DFT results

Task: estimate the r2SCAN result for Cu3Al5 (#187).
Answer: mean atomic volume 14 Å³/atom

Q: What does r2SCAN give for CaGaP (#129) (remark: without LO-TO splitting)?
A: The highest optical phonon frequency at Γ is 382 cm-1.

Task: estimate the PET-OMat-S (machine-learned potential) result for TiMoSiC3 (#156) (remark: without LO-TO splitting).
Answer: highest optical phonon frequency at Γ 766 cm-1

Q: What does HISS give for InGaAs2 (#160)?
A: The calculated bandgap energy is 0.9 eV.
Experimentally, Ga0.5In0.5As (alloy, F-43m) has a band gap of 0.72 eV (polycrystal, 300 K, direct, n = 5e16 to 2.5e18 cm-3, photoconductivity).

Q: What does LDA give for Hf2SnSe4Te2 (P3m1) (remark: doubtful: it includes the strain energy of another functional's geometry)?
A: The ΔEf is -0.8 eV/atom.

Q: What does HSE06 give for TaNb3W2Mo2 (#107)?
A: The polycrystalline P-wave velocity is 5.126 km s⁻¹, the vt (polycrystal) is 2.282 km s⁻¹ and the Debye temperature from elastic constants is 300.8 K.

Task: estimate the r2SCAN result for MgScCu2 (Fm-3m) (remark: without LO-TO splitting).
Answer: highest optical phonon frequency at Γ 279 cm-1

Q: What does HISS give for NaLuAs2O6 (R3)?
A: The calculated min. direct gap is 2.864 eV.

Q: What does r2SCAN give for Rh3CuAl4 (#123)?
A: The DOS within ~0.2 eV of EF is 0.214 states/eV per atom.

Q: What does LAK give for HgCd4Se4Te (Imm2) (remark: doubtful: it includes the strain energy of another functional's geometry)?
A: The ΔEf is -0.6 eV/atom.

Q: What does optB86b-vdW give for YAuAgIn (#216)?
A: The mean atomic volume is 21 Å³/atom.

Task: estimate the r2SCAN result for Ag2AlGaS4 (#82).
Answer: unit-cell parameter a 5.745 angstrom, c 10.36 angstrom, mass per unit volume 4.281 g/cm³ and nearest-neighbor distance averaged over all atoms 2.339 angstrom

Q: What does PET-OMat-S+D3(BJ) (machine-learned potential) give for RhInBr6 (#5)?
A: The GH is 8.66 GPa, the Young's modulus E in the Hill approximation is 22.09 GPa and the Poisson's ratio νH in the Hill approximation is 0.276.

Task: estimate the rev-vdW-DF2 result for 3R-WS2 (remark: doubtful: two programs disagree under rev-vdW-DF2).
Answer: c-axis κ_lat at 300 K 3.413 W m-1 K-1
Measurements on WS2 (P63/mmc) find a thermal conductivity of 2.9 W/(m K) (along c, 295 K, frequency-domain thermoreflectance).

Task: estimate the PET-MAD-S 1.6 (machine-learned potential) result for Cu2InAlSe3S (#1).
Answer: GH 25.30 GPa, Young's modulus E in the Hill approximation 67.11 GPa, largest normal-mode wavenumber at the simulation cell's Brillouin-zone center 394.3 cm-1, alloy formation enthalpy from the I-4 parent compounds Cu2InAlS4 and Cu2InAlSe4 2.975 meV atom⁻¹, Poisson's ratio νH in the Hill approximation 0.326 and polycrystalline P-wave velocity 4.414 km s⁻¹

Task: estimate the r2SCAN result for Mg4Hg2Se4TeS (#8).
Answer: ΔEf -1.0 eV/atom

Task: estimate the r2SCAN result for Ta3GaB3 (Imm2).
Answer: mean nearest-neighbour (NN) distance of gallium for a coordination number of 2 2.365 angstrom

Task: estimate the PBEsol result for Li2NbSbO6 (#148).
Answer: hole conductivity effective mass (directional harmonic mean) 2.002 m_e, GH 99.90 GPa, Young's modulus E in the Hill approximation 244.7 GPa, single-crystal elastic constant C11 271.4 GPa and single-crystal elastic constant C12 54.44 GPa

Task: estimate the PET-OMat-S (machine-learned potential) result for Mg4NiTl (I422).
Answer: compression modulus 53 GPa

Q: What does PBEsol give for Ga2Al4P3As3 (#25)?
A: The hole conductivity effective mass (directional harmonic mean) is 0.254 m_e, the GH is 44.02 GPa, the Young's modulus E in the Hill approximation is 111.3 GPa, the Poisson's ratio νH in the Hill approximation is 0.264 and the empirically estimated Vickers hardness is 6.647 GPa.

Q: What does PBEsol give for In3AsSeS (#5)?
A: The mean atomic volume is 23 Å³/atom.

Task: estimate the optB88-vdW result for SeO2 (C2/c) (remark: doubtful: it relaxed to a cell whose proportions differ from the given one's by over 8%; without LO-TO splitting).
Answer: highest optical phonon frequency at Γ 693 cm-1

Task: estimate the PBEsol result for BaCl4 (P-1).
Answer: mean atomic volume 28 Å³/atom

Q: What does AM05 give for VPd2Al (#225) (remark: not the ground state; without LO-TO splitting)?
A: The highest optical phonon frequency at Γ is 274 cm-1.